Within MACE-MPA-0 (machine-learned potential), Co3Pd (space group C2/m) is found to have a V/N of 12.2 A^3/atom. fcc chromium dihydride was studied in PBE (remark: not the ground state), where its electronic density of states near the Fermi level (within about 0.2 eV) equals 0.573 states/eV per atom, its average Fermi velocity equals 3.296 10⁵ m/s, its degree of spin polarisation around E_F equals 21.43 %, its polycrystalline shear modulus in the Voigt-Reuss-Hill approximation equals 100.1 GPa, its modulus of elasticity (Hill average) equals 250.7 GPa and its maximum local spin moment equals 0.684 μ_B. β-zinc metaphosphate ((001) biaxial strain, ε = -1%) was studied in PBEsol, where its calculated band gap E_g equals 4.87 eV. Within SCAN, rhombohedral Al2PAs (space group R3m, No. 160) (remark: doubtful: it includes the strain energy of another functional's geometry) is found to have a formation energy of -0.67 eV/atom. D022-TiGa3 (space group I4/mmm, No. 139) ((100) biaxial strain, ε = -0.8%) was studied in PBE, where its electronic density of states near the Fermi level (within about 0.2 eV) equals 0.358 states/eV per atom, its average Fermi velocity equals 5.488 10⁵ m/s, its energy relative to the unstrained structure equals 1.288 meV/atom and its mean in-plane stress σ_∥ (positive = tensile) equals -1.505 GPa. cubic LiPtGa2 (space group Fm-3m, No. 225) was studied in PBEsol (remark: without LO-TO splitting), where its maximum zone-center phonon frequency (no LO-TO splitting) equals 350 cm⁻¹. When InGaO3 (P63/mmc) at ambient pressure is measured, the volume is 11.42 Å³/atom (diffraction). Within r2SCAN, monoclinic InGaO3 (space group C2/m, No. 12) (external pressure of 8 GPa) is found to have a V/N of 11.0 A^3/atom. Within PBE+D3(BJ), monoclinic Ga3AlO6 (space group Cm, No. 8) (remark: doubtful: it includes the strain energy of another functional's geometry) is found to have a formation energy of -2.13 eV/atom.